trigonal Ba3 Cr1 O9 Ta2 (P-3m1, #164) | HSE06 | theoretical VBM–CBM gap: 0.00 eV
Ga4SiO8 (C2/m) | r2SCAN+D4 | theoretical VBM–CBM gap: 3.48 eV
hexagonal Al2 B6 Mg1 (P6/mmm, #191), (10-10)-oriented surface, slab thickness = 13.6 Å | HSE06 | theoretical VBM–CBM gap: 0.00 eV
rhombohedral Be6 Ni1 Zn1 (R-3m, #166), (11-20)-oriented surface, slab thickness = 3.7 Å | SG4 | theoretical VBM–CBM gap: 0.00 eV
anticotunnite Mg2Si, (001)-oriented surface, slab thickness = 8.0 Å | r2SCAN+D4 | theoretical VBM–CBM gap: 0.00 eV; vs expt.: bulk Mg2Si (Fm-3m): band gap 0.77 eV (extrapolated to 0 K)
BeZn3Se4 (R3m) | HSE06 | theoretical VBM–CBM gap: 2.76 eV
Al4 Cu1 Ru1, thin film exposing the (100) face, ca. 12 Å thick, outermost aluminum exchanged for gallium | HSE06 | theoretical VBM–CBM gap: 0.00 eV
Be2AsN3 (Cmc21) | PBEsol+D3(BJ) | theoretical VBM–CBM gap: 3.45 eV
Cu3Au-type CrPt3, (311)-oriented surface, slab thickness = 3.5 Å | HSE06 | theoretical VBM–CBM gap: 0.00 eV
rhombohedral Au2 Cu1 Ga1 Sc4 (R-3m, #166), (11-20)-oriented surface, slab thickness = 7.0 Å | HSE06 | theoretical VBM–CBM gap: 0.00 eV
hexagonal Ag1 Co3 Ni2 (P-6m2, #187), (11-20)-oriented surface, slab thickness = 5.1 Å | HISS | theoretical VBM–CBM gap: 0.00 eV
tetragonal Co1 Ni4 Pt5 (P4/mmm, #123), (110)-oriented surface, slab thickness = 5.7 Å | AM05 | theoretical VBM–CBM gap: 0.00 eV
AlB2-type HfB2 (P6/mmm, #191) | HSE06 | theoretical VBM–CBM gap: 0.00 eV; vs expt.: band gap 0 eV (a metal, no gap)
Ba2TiS3Se (Immm) | HSE06 | theoretical VBM–CBM gap: 0.37 eV
orthorhombic As1 Mg1 Pd2 (Cmcm, #63), (001)-oriented surface, slab thickness = 14.4 Å | v2-sregTM | theoretical VBM–CBM gap: 0.00 eV
tetragonal Co1 Ga1 Ti2 (P4/mmm, #123), (110)-oriented surface, slab thickness = 3.9 Å | AM05 | theoretical VBM–CBM gap: 0.00 eV